Compound & Symmetry & System & Theory & Remark & Result & expt. \\
\hline
AgTaO$_{3}$ & Pm-3m & +1.5% (001) biaxial strain & DFT (PBEsol) & - & computed minimum direct band gap 2.037 eV & - \\
Ba$_{2}$SiVS$_{6}$ & P-3m1 & - & DFT-LDA & doubtful: it includes the strain energy of another functional's geometry & enthalpy of formation -1.4 eV/atom & - \\
CuPt-ordered In$_{2}$SbAs & - & - & DFT (PBEsol) & - & mass density 5.651 g/cm³; average nearest-neighbor distance 2.684 Å; unit-cell parameter a 4.455 Å; unit-cell parameter c 21.86 Å; average distance from the Sb site to its 4 nearest neighbors 2.784 Å & - \\
EuSnO$_{2}$Cl$_{2}$ & P4mm & - & r2SCAN meta-GGA & - & highest spin moment of any atom 6.118 μB & - \\
Er & Fm-3m & - & PET-OMat-S (machine-learned potential) & - & volume 30 Å³/atom & Er (P63/mmc): volume 30.50 Å³/atom (43 K, diffraction) \\
CuIn$_{2}$ & P-3m1 & - & PET-MAD-S 1.6 (machine-learned potential) & - & volume 20 Å³/atom & - \\
La$_{2}$FeAlO$_{6}$ & P4/mmm & - & WC & doubtful & highest spin moment of any atom 2.045 μB & - \\
GaAlN$_{2}$ & P3m1 & +2% (0001) biaxial strain & PBEsol+D3(BJ) & doubtful: it includes the strain energy of another functional's geometry & E(ε) − E(0) -3.379 meV/atom & - \\
MoSSe & P-6m2 & - & GFN1-xTB (tight binding) & doubtful: it relaxed to a cell whose proportions differ from the given one's by over 8% & volume 19 Å³/atom & - \\
NbSnS4 & P-6m2 & - & optB88-vdW & - & frequency of the lowest Γ-point optical mode (negative values denote imaginary frequencies) -58.60 cm-1 & - \\
ScCl$_{3}$ & - & isolated sheet & LDA+U & - & electron band mass 1.68 m₀ & - \\
Sr$_{2}$AuGaO$_{4}$ & P4/mmm & - & PBE+D4 & doubtful: it includes the strain energy of another functional's geometry & enthalpy of formation -1.7 eV/atom & - \\